Computed values

CaRu4B4 (I41/acd), (112) surface | the study of adsorption in HSE06 (starting from r2SCAN's structures) | HSE06 adsorption energy of H: -1.032 eV
monoclinic Ti₅VC₅ (C2/m, #12) | r2SCAN | cell volume per atom: 10.7 Å³/atom
tetragonal MgHgTe₂ (P4̄m2, #115) | r2SCAN+rVV10 | hydrogenic donor binding energy: 8.5 meV | hydrogenic donor radius: 63.3 Å | effective static dielectric constant seen by a point charge: 13.4
orthorhombic GaNb₃O₉(001) slab (Pmc2₁, #26) | r2SCAN (remark: may be polar) | surface energy γ: 0.71 J/m^2
Cs7TlPd4I24 (I-42m) | HSEsol | cell volume per atom: 39.8 Å³/atom
hexagonal Zr₇Pt₃(112̄0) slab (P6₃mc, #186) | r2SCAN | surface energy γ: 1.74 J/m^2
tetragonal SrCu₂O₄ (I4₁/a, #88) | PBEsol | rigidity modulus: 45 GPa | Young's modulus of elasticity: 120 GPa
monoclinic BiZnVO₅ (P2₁/c, #14) | r2SCAN+U | surface V_O formation energy: 3.98 eV
triclinic ZnGa₃ON₃ (P1, #1) | r2SCAN | cell volume per atom: 11.5 Å³/atom
tetragonal LaMn₂Ge₂(001) slab (I4/mmm, #139) | r2SCAN | WF: 2.57 eV
orthorhombic Pd₂Ga (Pnma, #62) | r2SCAN | ΔH_f: -0.64 eV per atom; vs measured: formation enthalpy = -193.2 kJ/mol (powder, direct synthesis calorimetry)
AgZn2InS4 (I-4) | G0W0 with spin-orbit coupling | calculated energy gap: 2.25 eV; vs measured: Ag0.5In0.5ZnS2 (alloy): optical gap = 1.95 eV (solid solution of ZnS and AgInS2)
cubic GdPb₃(111) slab (Pm3̄m, #221) | r2SCAN (remark: on (111), O next to Gd, H to Gd and Pb) | energy barrier for H₂O dissociation from the molecularly adsorbed state (r²SCAN): 1.00 eV | r2SCAN E_act for surface dissociation of H₂O (gas-phase initial state): 0.20 eV | adsorption energy ΔE_ads of H₂O dissociated into neighboring fragments, calculated with r2SCAN: -0.40 eV | E_TS for H₂O dissociation in r2SCAN: 0.201 eV
tetragonal Ru₄AlSi₃ (I4/mmm, #139) | r2SCAN | net spin moment: 0.00 μB/atom
orthorhombic Sr₂Bi₃(210) slab (Pnna, #52) | r2SCAN | WF: 3.42 eV
monoclinic ScAl₃N₄(101̄) slab (Cm, #8) | r2SCAN (remark: from the mean of two faces 1.8 eV apart) | χ (semilocal DFT): 1.18 eV | ionisation energy I at the semilocal level: 5.46 eV